Computed values

PBE+D3(BJ) run on Al4TeSe2S (P3m1, no. 156) finished: V/N = 25.1 Å³ per atom
PBEsol run on InBi (Pmmn), -1% biaxial strain in the (001) plane finished: V/N = 28.7 Å³ per atom [observed: unstrained InBi (P4/nmm): volume = 29.88 Å³/atom (diffraction)]
HSE06@PBE run on Cs3BiSbBr9 (P3m1, no. 156), +3.38% [11-20]/[1-100] shear strain finished: computed minimum direct energy gap = 2.771 eV
PBEsol run on rock-salt InN (Fm-3m), on the lattice of ScN finished: computed minimum direct energy gap = 2.045 eV [observed: unstrained InN (P63mc): band gap = 0.67 eV (direct)]
PBEsol run on MgCdSn2O6 (R3, no. 146) finished: ΔHf = -1.86 eV per atom
PBEsol run on HfSnTi2O8 (P2, no. 3) (remark: doubtful) finished: conduction-band effective mass = 4.41 m0
PBE run on WTiO4 (Cmmm, no. 65), +0.5% strain applied along the [001] axis finished: computed energy gap = 0.00 eV
PBE run on Mg2SnGeN4 (Pc, no. 7) finished: hole effective mass (harmonic mean over directions) = 0.523 m0
PET-OMat-S (machine-learned potential) run on Zr4InAlC2 (P-6m2) finished: lowest Γ-point phonon frequency excluding acoustic modes (imaginary reported as negative) = 58.59 1/cm
PBEsol run on PdCoSi4 (P4/mmm, no. 123) finished: lowest Γ-point phonon frequency excluding acoustic modes (imaginary reported as negative) = 146.9 1/cm
PBE+U run on Y2NiTiO6 (P21/c) finished: unit-cell parameter a = 5.308 Å, unit cell dimension b = 5.638 Å, unit cell dimension c = 9.272 Å, cell angle beta (conventional cell) = 124.2 ° [observed: a = 5.267, b = 5.602 Å (293 K, synchrotron powder XRD, on the paper's own axes)]
PBE run on BaSrHf2O6 (P4/mmm, no. 123) finished: ΔHf = -3.38 eV per atom
PBEsol run on HfAgSi2 (P4/nmm, no. 129) finished: ρ_calc = 8.758 g/cm³, nearest-neighbor distance averaged over all atoms = 2.680 Å, unit-cell parameter a = 3.758 Å, unit cell dimension c = 9.197 Å, Hf-site bond length averaged over the 8 nearest neighbours = 2.759 Å
rev-vdW-DF2 run on PtNbSe2Te2 (P3m1, no. 156) finished: V/N = 24.7 Å³ per atom
PBEsol run on HfZr2SiO8 (Pmmm, no. 47) finished: ΔHf = -3.18 eV per atom
PBE+U run on EuNi3Al6 (Pmmn, no. 59) finished: unit-cell parameter a = 4.080 Å, unit cell dimension b = 7.033 Å, unit cell dimension c = 11.21 Å